Computed values

At the DFT (r2SCAN) level, the (110) surface of Co2GaGe in Fm-3m (8.1 Å film) (remark: doubtful: it includes the strain energy of another functional's geometry) shows a γ_surf of 1.22 J/m².
According to LDA (VWN), a 2D sheet of CdI2-type vanadium dibromide (2-layer) (remark: not the ground state) has a net spin moment of 1.00 μB/atom.
At the DFT (r2SCAN) level, orthorhombic Sc-Fe-Cu compound Sc4FeCu3 in #47 shows a V/N of 16.5 Å³ per atom.
According to DFT (r2SCAN), gold on the silver site (AuAg) (13-fold site) in rhombohedral Ba-Mg-Ag-Zn compound BaMg2Ag4Zn in #166 (1 out of 16) has an electronic DOS in a window of about ±0.4 eV centered on the Fermi energy of 0.407 states/eV per atom.
According to rVV10, SnGeTe3 in P-31m has a softest optical mode frequency at q = 0 (negative if unstable) of 15.59 cm-1.
According to DFT (PBEsol), PdNi2Sn4 in R-3m has an electronic DOS in a window of about ±0.2 eV centered on the Fermi energy of 0.347 states/eV per atom, an arithmetic mean of the Voigt and Reuss shear moduli of 49.19 GPa, a VRH Young's modulus of 128.9 GPa, a C11 of 167.6 GPa, a C12 of 94.40 GPa and a C13 of 75.43 GPa.
According to DFT (r2SCAN), a neutral Ti vacancy (site 3 of 4) in Ti4NbCN4 in R3m (40-atom cell, from the pure elements) (remark: doubtful) has a defect formation energy of 3.03 eV.
According to DFT (r2SCAN), bromine on the selenium site (BrSe) (site 3 of 5) in trigonal TiSn4S5Se5 in #156 (1 out of 15) (remark: doubtful: it includes the strain energy of another functional's geometry) has an energy of substitution of -0.14 eV.
At the r2SCAN+SOC level, trigonal Rh-In compound Rh2In3 in #164 shows a formation energy from the elements of -0.46 eV/atom.
According to r2SCAN+SOC, calcium on the tantalum site (CaTa) in tetragonal Ta-Pd compound TaPd in #129 (1 out of 16) has an electronic DOS in a window of about ±0.4 eV centered on the Fermi energy of 0.469 states/eV per atom.
As measured, Co2P2O7 (P21/c) has a volume of 10.99 Å³/atom (173 K, diffraction). According to r2SCAN+rVV10, monoclinic dicobalt diphosphate in #14 (remark: not the ground state) has a V/N of 10.6 Å³ per atom.
According to DFT (PBEsol), monoclinic NaLiB12C2 in #6 has an average nearest-neighbor distance around Li (CN = 12) of 2.382 Å and an average nearest-neighbor distance around Na (CN = 12) of 2.459 Å.